| formula | space group | system | observed | theory | result |
|---|---|---|---|---|---|
| Be$_{7}$Te$_{5}$Se$_{2}$(3 0 -1) | C2 | - | - | DD-RSH-CAM, with the vacuum from r2SCAN | DD-RSH-CAM electron affinity 2.91 eV; ionisation energy of the most stable surface (DD-RSH-CAM) 5.96 eV |
| RaAu2 | P6/mmm | - | - | GGA-PBE | average volume per atom 30.8 Å³/atom |
| Pd on Rh(100) (substrate temperature 390 K, deposition rate 0.3 ML/s) | - | - | - | PBE barriers and bonds in kinetic Monte Carlo | log10 of the island density in cm⁻² 12.90; share of the seed surface remaining bare after 1 ML of growth 19.3 % |
| trigonal CdPbI3 | #164 | - | - | r2SCAN+rVV10 | volumetric mass density 5.76 g/cm^3; energy above the convex hull of competing phases 31 meV per atom; cohesive energy per atom 2.38 eV atom⁻¹ |
| Zr$_{2}$SnC MAX phase | - | - | density 7.2 g/cm³ (theoretical density from lattice parameters) | r2SCAN+rVV10 | volumetric mass density 7.25 g/cm^3; energy above the convex hull of competing phases -16 meV per atom; cohesive energy per atom 6.70 eV atom⁻¹; Fermi-level density of states 0.38 per eV per atom |
| Ti$_{3}$Rh$_{2}$In$_{3}$(11-21) | P-62m | - | - | r2SCAN+rVV10 | γ$_{surf}$ 1.73 J/m2 |
| La$_{4}$Th$_{2}$C$_{3}$ | P-3m1 | - | - | r2SCAN+rVV10 | magnetic moment per atom 0.09 μ_B/atom |
| BCl3 | P63/m | - | volume 26.21 Å³/atom (diffraction) | r²SCAN | average volume per atom 27.8 Å³/atom |
| CdSe | Fm-3m | - | CdSe (P63mc): volume 28.05 Å³/atom (diffraction) | r²SCAN | average volume per atom 23.0 Å³/atom |
| LaB$_{6}$ | Pm-3m | - | - | GGA-PBEsol | magnetic moment per atom 0.00 μ_B/atom |
| 1T'''-MoS2 | P31m | (11-20) surface | - | r2SCAN+rVV10 | γ$_{surf}$ 0.66 J/m2 |
| InP: InP with 1 P, 1 Si, 1 Zn and 1 H added, and 2 In removed, structure 5e5d19 | - | - | - | PBEsol | total energy change from the initial state -2.75 eV |
| Re4Ga5Si3 | P4mm | - | - | r²SCAN | average volume per atom 13.8 Å³/atom |
| KY$_{2}$CuS$_{4}$ | Cmcm | - | volume 22.50 Å³/atom (diffraction) | r2SCAN+rVV10 | average volume per atom 22.4 Å³/atom |
| YCo$_{3}$ | C2/m | H interstitial defect (H$_{i}$) | - | r²SCAN | H binding energy (one added atom) 0.18 eV; partial atomic volume of a single added H atom 0.8 Å³; change in total magnetization of the cell upon insertion of one H atom -0.45 Bohr magnetons |
| ZrO2: monoclinic ZrO2 with 1 N and 3 H added, and 2 O removed, in charge state +2, structure 54b840 | - | - | - | PBEsol | total energy change from the initial state -3.85 eV |
| CsPt$_{2}$Si$_{2}$ | I4/mmm | - | - | r²SCAN | ΔH$_{f}$ -0.54 eV atom⁻¹ |
| Th$_{2}$Ni$_{3}$(0 1 0) | Cmcm | non-spin-polarized | - | GGA-PBE | γ$_{surf}$ 0.89 J/m2 |
| wurtzite AlN | - | - | - | r²SCAN | magnetic moment per atom 0.00 μ_B/atom |
| 2H-C layer 10 µm thick doped at 5×10¹⁵ cm⁻³ | - | - | - | PBE bands corrected to HSE06 with PBE electron-phonon scattering, in energy-diffusion and device equations | V_(BR) 2400 V |
| SnSe doped to 10^17.5 cm⁻³ with sodium and grown at 300 °C with the anion chemical potential a fraction 1 of the way from the anion-poor to the anion-rich limit | - | - | - | r2SCAN | base-10 logarithm of the hole concentration per cm³ 19.36; supersaturation Δμ -0.367 eV |
| BaMg$_{2}$Bi$_{2}$ | P-3m1 | - | volume 33.63 Å³/atom (diffraction) | r2SCAN+rVV10 | average volume per atom 33.8 Å³/atom |
| NaTaN$_{2}$ | R-3m | - | - | r²SCAN | volumetric mass density 8.10 g/cm^3; energy above the convex hull of competing phases -166 meV per atom; cohesive energy per atom 5.77 eV atom⁻¹ |
| AcAlN$_{2}$(01-12) | P3$_{1}$21 | - | - | r2SCAN+rVV10 | γ$_{surf}$ 1.83 J/m2 |
| Heusler Rh2ZrSn | Fm-3m | - | - | r²SCAN | magnetic moment per atom 0.00 μ_B/atom |
| Li$_{2}$ZnSiO$_{4}$ | Pmn2$_{1}$ | - | - | DD-r2SCANH with spin-orbit coupling | calculated energy gap 7.97 eV |
| MgRh$_{2}$Sn$_{3}$ | R3m | - | - | r²SCAN | average volume per atom 20.6 Å³/atom |
| CsLiTl$_{2}$O$_{4}$ | P2/m | - | - | r²SCAN | volumetric mass density 8.16 g/cm^3; cohesive energy per atom 3.34 eV atom⁻¹ |
| InSnF$_{3}$ | P4/nmm | - | - | r2SCAN, averaged at 300 K | average effective mass of holes 2.06 m_0 |
| Zn$_{3}$(PO$_{4}$)$_{2}$ | P-1 | - | Zn3(PO4)2 (phase not stated): formation enthalpy -2899.5 kJ/mol (298 K) | GGA-PBEsol | ΔH$_{f}$ -1.97 eV atom⁻¹ |
| Rb$_{5}$TeCl$_{3}$ | R3m | - | - | r2SCAN+rVV10 | ΔH$_{f}$ -1.85 eV atom⁻¹ |
| ZrNb$_{4}$Sn$_{2}$Si | I4/mcm | He interstitial defect (He$_{i}$) | - | GGA-PBEsol | He binding energy (one added atom) -2.95 eV; partial atomic volume of a single added He atom 6.2 Å³; change in total magnetization of the cell upon insertion of one He atom 0.00 Bohr magnetons |